DFT results

Compound & Space group & System & Functional & Mean atomic volume [Å³ per atom] & expt. \\
\hline
Sm2Zr3O9 & C2 & - & DFT-r2SCAN & 13.0 & - \\
Au7InGa3Rh3O14 & P63 & - & DFT-r2SCAN & 12.7 & - \\
MnNiSn & F-43m & - & DFT-r2SCAN & 17.1 & - \\
K2 Mo2 O8 Zn1 & P-4, tetragonal & - & r2SCAN+rVV10 & 17.6 & - \\
AlSnAsO6 & P312 & - & DFT-r2SCAN & 9.8 & - \\
C2 Hf3 Zr2 & P3m1, trigonal & - & DFT-r2SCAN & 17.4 & - \\
La6 O10 & P-31m, trigonal & - & DFT-r2SCAN & 16.3 & - \\
Ag2 Be1 Si1 Te4 & I-4, tetragonal & - & r2SCAN+rVV10 & 27.6 & - \\
Al1 Hf4 N5 & P3m1, trigonal & - & DFT-r2SCAN & 11.5 & - \\
W5Ir2B14 & Cmcm & - & DFT-r2SCAN & 9.4 & - \\
zinc-blende TcN & - & - & r2SCAN+rVV10 & 11.7 & - \\
Te2O5 & C2/c & - & DFT-HSE06 & 13.5 & Te2O5 (P21): volume = 13.85 Å³/atom (diffraction) \\
C3 Th4 & Pm-3m, cubic & - & DFT-PBEsol & 20.6 & - \\
HfTe3 & P21/m & - & r2SCAN+rVV10 & 29.1 & - \\
CsPbSb & R-3m & - & r2SCAN+rVV10 & 42.3 & - \\
Be2 S3 Zn1 & Fdd2, orthorhombic & - & r2SCAN+rVV10 & 15.9 & - \\
Cu1 Se2 Zn1 & R3m, rhombohedral & - & DFT-r2SCAN & 21.4 & - \\
At1 Au1 & F-43m, cubic & - & r2SCAN+rVV10 & 35.8 & - \\
ZnGaAl2 & R3m & - & r2SCAN+rVV10 & 15.9 & - \\
Al5 Ga4 Ni1 & P4/mmm, tetragonal & - & DFT-r2SCAN & 15.5 & - \\
Al1 Te1 & P-3m1, trigonal & - & r2SCAN+rVV10 & 31.5 & - \\
CsBa2Pd2Si15 & I41md & no spin & DFT-r2SCAN & 21.4 & - \\
Tc1 Ti2 V1 & Fm-3m, cubic & - & DFT-r2SCAN & 15.3 & - \\
As4 Cs1 In1 & C2, monoclinic & - & r2SCAN+rVV10 & 32.3 & - \\